Computed values

1. Sr2K2NiO2S2 in I4/mmm, fixed Sr2K2NiO2Se2 cell: PBEsol+DMFT largest lasting moment of a d shell in the paramagnet 1.887 μB, largest instantaneous moment of a d shell 1.919 μB
2. ScNi5 in F-43m: LDA density of states within about 0.2 eV of the Fermi level 1.357 states/eV per atom
3. HfSeH2 in R3m, -2.25% (0001) biaxial strain: rev-vdW-DF2 (remark: without LO-TO splitting) highest zone-center phonon frequency 1524 cm⁻¹
4. ordered Cs0.5Rb0.5LiS in P4mm: PBEsol lowest optical phonon at the zone centre (negative if imaginary) 66.15 cm⁻¹, mean electronic relative permittivity 4.114, long-wavelength refractive index (mean over directions) 2.028, birefringence (extraordinary less ordinary index) -0.047
5. AlB2-type yttrium diboride in P6/mmm: SCAN volume 12.1 Å³ per atom [measured: volume 11.98 Å³/atom (diffraction)]
6. LiO8 in C2, -2.4% (001) biaxial strain: HSEsol theoretical band gap 0.00 eV
7. Hg4STe3 in C2/m: HSE06 formation energy -0.04 eV per atom
8. ordered Ga0.6Al0.4As0.2Sb0.8 in R3m: PET-MAD-S 1.6 (machine-learned potential) lowest optical phonon at the zone centre (negative if imaginary) 34.58 cm⁻¹